compound & space group & system & lab value & functional & remark & result \\
\hline
Ti2ZnGe & P4/mmm & - & - & PET-MAD-S 1.6 (machine-learned potential) & - & elastic constant C44 84.54 GPa; Poisson's ratio (Hill average) 0.303; longitudinal speed of sound in a polycrystal 5.558 km/s; transverse speed of sound in a polycrystal 2.953 km/s; elastic Debye temperature 396.5 K \\
cubic ZrAl3 & - & at p = 6 GPa & ZrAl3 (I4/mmm) at ambient pressure: volume 17.26 Å³/atom (diffraction) & DFT (LDA) & - & volume 16 Å³ per atom \\
Ba4SrO5 & I4/m & +3.38% shear strain between [110] and [001] & - & r2SCAN+D4 & - & energy relative to the unstrained cell 2.669 meV/atom; shear stress 1.246 GPa \\
RuGa2 & Fddd & - & thermal conductivity 7 W/(m K) (polycrystal, 95% dense, 295 K, laser flash) & PET-OMAD-S (machine-learned potential) & - & mean lattice thermal conductivity at 300 K 6.358 W/(m K); mean lattice thermal conductivity at 300 K with a single isotope of each element 6.499 W/(m K) \\
cubic Ca2NiPd & Fm-3m, #225 & - & - & DFT (LDA) & - & lowest optical phonon at the zone centre (negative if imaginary) 83.88 cm⁻¹ \\
cubic RhPdCuAl & F-43m, #216 & at p = 6 GPa & - & DFT-r2SCAN & without LO-TO splitting & highest zone-center phonon frequency 303 cm⁻¹ \\
hexagonal ordered Cd0.5Hg0.5O & P6_3/mmc, #194 & - & - & DFT-r2SCAN & doubtful: two programs disagree under PBEsol & calculated band gap 0.9 eV \\
hexagonal Li3Ru & P6_3/mmc, #194 & in the Mg3Ru lattice & - & SOGGA & - & density of states within about 0.2 eV of the Fermi level 1.056 states/eV per atom; spin polarisation near the Fermi level -71.18 %; largest spin moment on one atom 1.281 μB \\
orthorhombic CoNiB2 & Amm2, #38 & - & - & MACE-MPA-0 (machine-learned potential) & - & volume 8 Å³ per atom \\
tetragonal LaZn2HgSi & I4mm, #107 & - & - & DFT-r2SCAN & - & density of states within about 0.2 eV of the Fermi level 0.239 states/eV per atom \\
MoRu2Ni & P-6m2 & at 4.5 GPa & - & SevenNet-l3i5 (machine-learned potential) & - & volume 13 Å³ per atom \\
tetragonal NbPtAl2 & P4/mmm, #123 & - & - & optB88-vdW & without LO-TO splitting & highest zone-center phonon frequency 326 cm⁻¹ \\
monoclinic Ba2SrP2O6 & C2/m, #12 & in the Ba2SrB2O6 lattice & - & DFT-PBEsol & without LO-TO splitting & highest zone-center phonon frequency 948 cm⁻¹ \\
trigonal TaWV2S8 & P3m1, #156 & - & - & DFT (LDA) & - & net magnetic moment 0.0 μB per atom \\
monoclinic Fr2Cs3RbH6 & Cm, #8 & - & - & DFT-PBEsol & - & static dielectric constant 10 \\
hexagonal NbMo3Ru4 & P-6m2, #187 & - & - & HISS & - & calculated band gap 0.0 eV \\
monoclinic LaSc2F3At6 & Cm, #8 & - & - & DD-RSH-CAM & - & calculated band gap 2.7 eV \\
cubic ScRuNiIn & F-43m, #216 & - & - & PBEsol+DMFT & - & largest lasting moment of a d shell in the paramagnet 0.063 μB; largest instantaneous moment of a d shell 1.421 μB; mass enhancement of the quasiparticles 1.223 \\
tetragonal Ti2CuNi3Al2 & P-4m2, #115 & - & - & DFT-r2SCAN & - & calculated band gap 0.0 eV \\
monoclinic CdZn3TeSe3 & Pm, #6 & - & - & DFT-r2SCAN & without LO-TO splitting & highest zone-center phonon frequency 214 cm⁻¹ \\
monoclinic Be2Cd2ZnHgS6 & Cm, #8 & - & - & GW (G0W0 from r2SCAN) & - & calculated smallest direct gap 2.507 eV \\
TiAl7 & Fm-3m & - & - & EAM (force field) & - & lowest optical phonon at the zone centre (negative if imaginary) 90.77 cm⁻¹ \\
tetragonal Y3ZnCu2 & P4/mmm, #123 & - & - & PET-MAD-S 1.6 (machine-learned potential) & - & lowest optical phonon at the zone centre (negative if imaginary) 61.32 cm⁻¹ \\
rhombohedral ordered In0.5Al0.5N & R3m, #160 & -0.8% equibiaxial strain in (10-10) & In0.5Al0.5N (alloy, wurtzite, P63mc): optical gap 2.56 eV (film, sputtered on sapphire, degenerate n-type 10^20-10^21 cm-3, Burstein-Moss shifted) & DFT-PBEsol & - & calculated smallest direct gap 0.831 eV \\
Cd2ZnTe3 & P3m1 & +0.5% biaxial strain in the (0001) plane & - & DFT-PBEsol & - & energy relative to the unstrained cell 0.383 meV/atom; mean in-plane stress, positive in tension 0.381 GPa \\
tetragonal MgCdPt2In2 & P-4m2, #115 & - & - & DFT-r2SCAN & - & formation energy -0.6 eV per atom \\
rhombohedral RbIrSe2 & R-3m, #166 & - & - & DD-r2SCANH & - & calculated band gap 1.8 eV \\
trigonal TaWS3Te & P3m1, #156 & - & - & r2SCAN+rVV10 & - & volume 20 Å³ per atom \\
orthorhombic GaAl2P3 & Imm2, #44 & at p = 2 GPa & - & PBE0 & - & calculated smallest direct gap 3.294 eV \\
Si2Te & Cmcm & at 8 GPa & - & SCAN+rVV10 & - & density of states within about 0.2 eV of the Fermi level 0.223 states/eV per atom \\
Mn4Al3GaGe4 & I4mm & - & - & DFT-r2SCAN & - & density of states within about 0.4 eV of the Fermi level 0.360 states/eV per atom; spin polarisation near the Fermi level 31.70 %; largest spin moment on one atom 2.630 μB \\
orthorhombic Sr4Ag3AuP2Sb2 & Imm2, #44 & - & - & DFT-r2SCAN & - & density 6.259 g/cm³; mean distance to the nearest neighbour 2.866 Å; lattice constant a 4.596 Å; lattice constant b 17.07 Å; lattice constant c 7.955 Å; mean distance from Ag to its 3 nearest neighbours 2.657 Å \\